crystal; space group; case; method; result; lab value
graphite (carbon); #194; -; rev-vdW-DF2; "arithmetic mean of the Voigt and Reuss shear moduli 116.3 GPa; aggregate Young's modulus Y (VRH) 280.7 GPa; single-crystal elastic constant C11 1058 GPa; single-crystal elastic constant C12 188.8 GPa; single-crystal elastic constant C13 -4.28 GPa; single-crystal elastic constant C33 42.74 GPa"; shear modulus 9.7 GPa (graphite, polycrystal, 298 K, isotropic graphite, extrapolated to zero porosity), Young's modulus 1000 GPa (graphite, single crystal, whisker, tensile along whisker axis), C11 1060 GPa (graphite, 298 K, highly ordered pyrolytic graphite, in air), C12 180 GPa (graphite (hexagonal), single crystal), C13 15 GPa (graphite, velocity of sound), C33 36.5 GPa (graphite, single crystal, 293 K)
WMoGe; #160; -; PW91; mean atomic volume 16.2 Å³ per atom; -
AlB2N2P; P3m1; -1.5% biaxial strain in the (0001) plane; LAK; "strain energy 7.015 meV atom⁻¹; half-trace of the in-plane stress tensor (compression negative) -7.797 GPa"; -
BAlN2; #156; -; PBEsol; bulk modulus K 252 GPa; -
marcasite-type iron diselenide; #58; -2.4% biaxial strain in the (100) plane; PBEsol; mean atomic volume 15.4 Å³ per atom; unstrained FeSe2 (Pnnm): volume 16.52 Å³/atom (198 K, diffraction)
ordered Mg0.5Hg0.5Se; #160; -; PBE; formation energy per atom -0.71 eV atom⁻¹; -
zinc blende Si0.5Ge0.5; -; +0.5% biaxial strain in the (001) plane; PET-OMat-S (machine-learned potential); mean atomic volume 22.1 Å³ per atom; -
body-centered cubic vanadium; -; +1.5% biaxial strain in the (110) plane, other dimensions held; MEAM (force field); "strain energy 6.521 meV atom⁻¹; half-trace of the in-plane stress tensor (compression negative) 4.839 GPa"; -